Calculated properties

Task: estimate the MACE-MPA-0 (machine-learned potential) result for FePdNi (Imm2) (-2% uniaxial strain along [010]).
Answer: energy relative to the unstrained cell 1.235 meV/atom and uniaxial stress, positive in tension -1.336 GPa

Task: estimate the PBEsol result for ZnSn (Pbca).
Answer: density 6.748 g/cm³, mean distance to the nearest neighbour 2.637 Å, lattice constant a 4.743 Å, lattice constant b 8.136 Å, lattice constant c 9.392 Å and mean distance from the Sn site to its 5 nearest neighbours 2.795 Å

Task: estimate the optB88-vdW result for Zn3SSe2 (I-4m2).
Answer: electron effective mass 0.11 m_e

Q: What does PBEsol give for Mo3CrN4 (C2/m) (at 10 GPa)?
A: The lattice constant a is 4.810 Å, the lattice constant b is 2.773 Å, the lattice constant c is 10.93 Å, the density is 9.017 g/cm³, the mean distance to the nearest neighbour is 2.090 Å and the shortest distance from Mo to its first shell of neighbours is 2.135 Å.

Task: estimate the r²SCAN result for TiRuTe (F-43m) (on the lattice of TiFeTe).
Answer: bulk modulus 270 GPa

Q: What does SevenNet-l3i5 (machine-learned potential) give for Lu2O3 (Ia-3)?
A: The volume is 13.9 Å³/atom.
As measured, it has a volume of 14.04 Å³/atom (diffraction).

Task: estimate the PBEsol result for Zn3SeTe2 (I-4m2).
Answer: formation energy -0.47 eV/atom

Task: estimate the SevenNet-0 (machine-learned potential) result for Sn6PbSi3 (Cm).
Answer: lowest optical phonon at the zone centre (negative if imaginary) 37.90 cm⁻¹

Q: What does SevenNet-0 (machine-learned potential) give for AgPbAs (P42/mmc)?
A: The lowest optical phonon at the zone centre (negative if imaginary) is -49.95 cm⁻¹.

Task: estimate the PBE result for a freestanding sheet of AuHO2 (+1.5% uniaxial strain along a shortest lattice vector) (remark: doubtful).
Answer: calculated smallest direct gap 1.658 eV

Q: What does PBE give for LuNi5 (P6/mmm) (-1% uniaxial strain along [1-100])?
A: The mean transverse strain is 0.291 %.

Q: What does PET-OMat-S (machine-learned potential) give for Mn2SeTe (Cm) (+1% biaxial strain in the (010) plane) (remark: doubtful)?
A: The energy relative to the unstrained cell is 1.251 meV/atom and the mean in-plane stress, positive in tension is 0.618 GPa.

Task: estimate the PBEsol result for ordered NbAs0.25P0.75 (Pmm2) (-1.5% uniaxial strain along [010]).
Answer: energy relative to the unstrained cell 2.817 meV/atom and uniaxial stress, positive in tension -3.611 GPa

Task: estimate the BLYP result for TiRuO4 (P21/c) (at 5 GPa).
Answer: density of states within about 0.4 eV of the Fermi level 0.644 states/eV per atom, spin polarisation near the Fermi level -6.77 % and largest spin moment on one atom 0.155 μB

Q: What does GLLB-SC give for a freestanding sheet of ordered Sn0.5Ge0.5Bi2Te4?
A: The electron effective mass is 0.11 m_e.

Task: estimate the PBE result for ordered EuGa0.5Al1.5 (R-3m) (-2.25% biaxial strain in the (0001) plane, other dimensions held) (remark: doubtful).
Answer: density of states within about 0.2 eV of the Fermi level 1.088 states/eV per atom and spin polarisation near the Fermi level 63.40 %

Task: estimate the PBEsol result for ordered Ge1.5Si1.5N4 (C2) (+1.5% biaxial strain in the (001) plane).
Answer: longest distance from Si to its first shell of neighbours 1.779 Å and strain normal to the (001) plane -0.884 %

Q: What does PBE give for Na2SnCl6 (P4/mnc)?
A: The density is 2.388 g/cm³, the mean distance to the nearest neighbour is 2.549 Å, the lattice constant a is 7.723 Å, the lattice constant c is 8.799 Å and the mean distance from the Na site to its 8 nearest neighbours is 3.351 Å.

Q: What does PBEsol give for hexagonal Gd2O3 (P-3m1)?
A: The density is 8.675 g/cm³, the mean distance to the nearest neighbour is 2.299 Å, the lattice constant a is 3.705 Å, the lattice constant c is 5.835 Å and the mean distance from the Gd site to its 7 nearest neighbours is 2.393 Å.
In experiments on Gd2O3 (cubic D5_3, Ia-3), the density is 7.407 g/cm³.

Q: What does PBE give for a freestanding sheet of ordered GeTe0.75S0.25 (+2.4% biaxial strain in its plane)?
A: The ionization potential is 4.62 eV.

Task: estimate the PET-MAD-S 1.6 (machine-learned potential) result for GePb3C6 (Cm).
Answer: lowest optical phonon at the zone centre (negative if imaginary) 16.42 cm⁻¹

Task: estimate the PBEsol result for SrPd2As2 (P4/nmm) (on the lattice of SrAu2As2).
Answer: density of states within about 0.2 eV of the Fermi level 0.557 states/eV per atom

Task: estimate the PET-OMAD-S (machine-learned potential) result for Mo6PbSn (Pm-3).
Answer: shear modulus (Hill average) 105.2 GPa, Young's modulus (Hill average) 272.3 GPa, elastic constant C11 417.8 GPa, elastic constant C12 121.7 GPa and elastic constant C44 83.45 GPa

Task: estimate the PBEsol result for Hf3ZrO8 (Amm2) (+1.6% uniaxial strain along [100]).
Answer: energy relative to the unstrained cell 2.034 meV/atom and uniaxial stress, positive in tension 3.810 GPa